Calculated properties

Task: estimate the PW91 result for Ge1 Pb1 Si1 Sn1 (space group Pmm2) ((001)-plane biaxial strain: -1.5%).
Answer: calculated E_gap 0.00 eV

Q: What does GFN1-xTB (tight binding) give for Al1 B7 N8 (space group Fmm2) (remark: doubtful: it relaxed to a cell whose proportions differ from the given one's by over 8%)?
A: The calculated E_gap is 2.12 eV.

Task: estimate the GLLB-SC result for ordered Ga₀.₅Al₀.₅N (space group P3m1) (P3m1 chemical order, 50% hetero-pairs).
Answer: calculated E_gap 4.31 eV

Task: estimate the HSE06@PBE result for SiO2 (space group P6222) (+2.4% biaxial strain in the (10-10) plane, other dimensions held).
Answer: calculated E_gap 7.27 eV
When unstrained SiO2 (phase not stated) is measured, the band gap is 9.0 eV (indirect).

Task: estimate the optB86b-vdW result for ordered Sc₀.₅Al₀.₅N (space group P4/mmm) (under +4.5% shear between [100] and [001]).
Answer: calculated E_gap 0.55 eV

Q: What does r2SCAN+rVV10 give for Se1 Te1 W1 (space group P3m1) (under 2 GPa)?
A: The calculated E_gap is 0.00 eV.

Q: What does DFT-PBEsol give for cubic lead hafnium oxide (space group Pm3̄m) (under 8 GPa)?
A: The calculated E_gap is 2.40 eV.
In experiments on PbHfO3 (perovskite, Pbam) at ambient pressure, the band gap is 3.4 eV (optical measurement).

Task: estimate the revPBE result for the Ru-Al compound RuAl₃ (space group P4₂/mnm) (in the RuIn₃ lattice).
Answer: calculated E_gap 0.39 eV